DFT results

Calculations on CdGaBO4 (I-4) with r²SCAN yield a mean atomic volume of 11.7 Å^3/atom.
Calculations on Ca7 Cr1 O16 V8 (P1, no. 1) with HSE yield a mean atomic volume of 11.4 Å^3/atom.
Calculations on Hg7 Mo1 Te16 Tl16 (Cm, no. 8) with r²SCAN+rVV10 yield a mean atomic volume of 33.4 Å^3/atom.
Calculations on Ba2 Bi1 La1 O6 (C2/m, no. 12) with r²SCAN+rVV10 yield a mean atomic volume of 16.9 Å^3/atom.
Calculations on O48 Ru15 Y16 Zn1 (P-1, no. 2) with r²SCAN yield a mean atomic volume of 11.4 Å^3/atom.
With r²SCAN, we obtain for MgCdZn2S4 (Pc) a mean atomic volume of 21.7 Å^3/atom.
With r²SCAN, we obtain for O64 Sb1 V15 Zn24 (Cm, no. 8) a mean atomic volume of 11.1 Å^3/atom.
Calculations on N2 Sc1 Ti2 (C2/m, no. 12) with r²SCAN yield a mean atomic volume of 12.2 Å^3/atom.
With r²SCAN, we obtain for Si2 Ti3 (P4/mbm, no. 127) a mean atomic volume of 15.1 Å^3/atom.
Calculations on Ir1 O4 Pd1 (P2/m, no. 10) with r²SCAN yield a mean atomic volume of 10.7 Å^3/atom.
With r²SCAN, we obtain for Y3Ge5 (Fdd2) a mean atomic volume of 21.5 Å^3/atom.
With GGA-PBEsol, we obtain for NiGa5 (I4/mcm) a mean atomic volume of 15.6 Å^3/atom.
Calculations on Ba3 Mg1 O8 Si2 (C2/c, no. 15) with r²SCAN yield a mean atomic volume of 14.2 Å^3/atom.
With HSE, we obtain for ordered Mg₀.₇₅Zn₀.₂₅O (Pm-3m, no. 221) a mean atomic volume of 9.4 Å^3/atom.
Calculations on Cu1 Ge3 Sc3 (C2/m, no. 12) with r²SCAN+rVV10 yield a mean atomic volume of 17.7 Å^3/atom.
Calculations on Mg24Zn7MoTe32 (P-42m) with r²SCAN+rVV10 yield a mean atomic volume of 32.2 Å^3/atom.
With r²SCAN+U, we obtain for Cr7 Ho8 O32 S1 (I222, no. 23) a mean atomic volume of 12.9 Å^3/atom.
With optB86b-vdW, we obtain for zinc-blende CdS (F-43m, no. 216) a mean atomic volume of 25.2 Å^3/atom. In experiments on it, the volume is 24.81 Å³/atom (diffraction).
Calculations on Au1 Pb4 (Ccce, no. 68) with r²SCAN yield a mean atomic volume of 29.1 Å^3/atom.
With r²SCANh, we obtain for O24 Pb1 Si5 Zn12 (P1, no. 1) a mean atomic volume of 12.7 Å^3/atom.
With r²SCAN+rVV10, we obtain for ordered ZnTe₀.₅S₀.₅ (Cm, no. 8) a mean atomic volume of 23.4 Å^3/atom.
With r²SCAN+U, we obtain for KSr23Ni24O72 (Cm) (no spin) a mean atomic volume of 12.1 Å^3/atom.
With HSE, we obtain for O12 Te3 W1 (P-1, no. 2) a mean atomic volume of 11.9 Å^3/atom.
Calculations on MgAl₂O₄ spinel (Fd-3m, no. 227) with r²SCAN+rVV10 yield a mean atomic volume of 9.4 Å^3/atom. In experiments on it, the volume is 9.42 Å³/atom (diffraction).
With HSE, we obtain for B20 RuGe (P2₁3, no. 198) a mean atomic volume of 14.1 Å^3/atom.
With r²SCAN, we obtain for Mn5Co2 (R-3m) a mean atomic volume of 12.7 Å^3/atom.
With r²SCAN, we obtain for L12 Fe₃Ga a mean atomic volume of 12.1 Å^3/atom. As measured, it has a volume of 12.67 Å³/atom (diffraction).
Calculations on Cu1 Mn1 Zr4 (P4/mcc, no. 124) with r²SCAN yield a mean atomic volume of 19.5 Å^3/atom.
Calculations on ordered Ta₀.₇₅Nb₀.₂₅ (P4/mmm, no. 123) with r²SCAN yield a mean atomic volume of 18.0 Å^3/atom.
Calculations on Ca2 Mo1 O4 (Pbca, no. 61) with HSE yield a mean atomic volume of 13.1 Å^3/atom.
Calculations on Hf4Nb4C3N (Pm) (no spin) with r²SCAN yield a mean atomic volume of 14.9 Å^3/atom.
Calculations on Cu2 P2 Zr1 (P-3m1, no. 164) with r²SCAN yield a mean atomic volume of 15.4 Å^3/atom.